First-principles data

When MgLaLuO4 in I4mm is calculated with MACE-MPA-0 (machine-learned potential) (remark: without LO-TO splitting), the highest Γ-point phonon frequency is 762 1/cm. When ordered HgS0.5Se0.5 in R3m is calculated with r2SCAN (remark: without LO-TO splitting), the highest Γ-point phonon frequency is 240 1/cm. When ordered Hf0.25Zr0.25Ti0.5O2 in Cmm2 ([100] axis strained uniaxially by -0.5%) is calculated with PET-MAD-S 1.6 (machine-learned potential) (remark: without LO-TO splitting), the highest Γ-point phonon frequency is 801 1/cm. We ran PET-OMat-S (machine-learned potential) on CaMgSc4Se8 in F-43m (remark: without LO-TO splitting) and found that its highest Γ-point phonon frequency is 276 1/cm. When In3GaTe4 in I-42m is calculated with MACE-MPA-0 (machine-learned potential) (remark: without LO-TO splitting), the highest Γ-point phonon frequency is 194 1/cm. We ran PBE on BeCd3Se2Te2 in P3m1 (remark: without LO-TO splitting) and found that its highest Γ-point phonon frequency is 460 1/cm. We ran PET-OMat-S (machine-learned potential) on Fe2CoPd in P4/mmm (-4.5% (001) biaxial strain, out-of-plane dimension fixed) (remark: without LO-TO splitting) and found that its highest Γ-point phonon frequency is 256 1/cm. When ThGa2 in P6/mmm (+0.75% isotropic strain within the (0001) plane) is calculated with r2SCAN (remark: without LO-TO splitting), the highest Γ-point phonon frequency is 256 1/cm. When ordered LaAg2Mg0.5Cd0.5 in P4/mmm is calculated with r2SCAN (remark: without LO-TO splitting), the highest Γ-point phonon frequency is 178 1/cm. We ran PBEsol on GeO2 in I41/amd (remark: without LO-TO splitting) and found that its highest Γ-point phonon frequency is 797 1/cm. When GeO2 (rutile, P42/mnm) is measured, the highest zone-centre phonon is 870 cm⁻¹ (single crystal, B2g, Raman). We ran MACE-MPA-0 (machine-learned potential) on Al6C3P2 in R-3m (remark: without LO-TO splitting) and found that its highest Γ-point phonon frequency is 750 1/cm. When cubic perovskite potassium magnesium hydride is calculated with PBE+D3 (remark: without LO-TO splitting), the highest Γ-point phonon frequency is 1180 1/cm. When MnSiO4 in Cmmm is calculated with PET-OMat-S (machine-learned potential) (remark: not the ground state; without LO-TO splitting), the highest Γ-point phonon frequency is 812 1/cm. We ran SevenNet-0 (machine-learned potential) on Hf2SiNb2N5 in Immm (remark: without LO-TO splitting) and found that its highest Γ-point phonon frequency is 574 1/cm. We ran PET-OMAD-S (machine-learned potential) on KGaCuAs2 in P-4m2 (remark: without LO-TO splitting) and found that its highest Γ-point phonon frequency is 242 1/cm. We ran PBEsol on Cu2O in Pn-3m (+4.5% biaxial strain in the (001) plane) (remark: without LO-TO splitting) and found that its highest Γ-point phonon frequency is 661 1/cm. Experiment gives unstrained Cu2O (cuprite, Pn-3m) a highest zone-centre phonon of 605 cm⁻¹ (single crystal, infrared reflectance with Kramers-Kronig transformation). When magnesite (magnesium carbonate) in R-3c is calculated with PBEsol (remark: without LO-TO splitting), the highest Γ-point phonon frequency is 1448 1/cm. In experiments on it, the highest zone-centre phonon is 1446 cm⁻¹ (single crystal, Raman). We ran EAM (force field) on Pt2AgCu5 in Cmmm (remark: without LO-TO splitting) and found that its highest Γ-point phonon frequency is 253 1/cm. When Al3AsSb2 in I-4m2 is calculated with PBE+D3 (remark: without LO-TO splitting), the highest Γ-point phonon frequency is 352 1/cm. When 8H-zinc sulphide is calculated with r2SCAN (remark: without LO-TO splitting), the highest Γ-point phonon frequency is 342 1/cm. When ZnS (F-43m) is measured, the highest zone-centre phonon is 277.5 cm⁻¹ (16 K, Raman scattering). We ran rev-vdW-DF2 on InBNP in P-6m2 (remark: without LO-TO splitting) and found that its highest Γ-point phonon frequency is 462 1/cm. We ran LDA on Ge5Si in Imm2 (+0.75% isotropic strain within the (001) plane) (remark: without LO-TO splitting) and found that its highest Γ-point phonon frequency is 391 1/cm. When AgCuBr2 in R-3m is calculated with GFN1-xTB (tight binding) (remark: without LO-TO splitting), the highest Γ-point phonon frequency is 154 1/cm. When InAlAsSb in Pmm2 (+1% biaxial strain in the (001) plane, other dimensions held) is calculated with PET-MAD-S 1.6 (machine-learned potential) (remark: without LO-TO splitting), the highest Γ-point phonon frequency is 319 1/cm.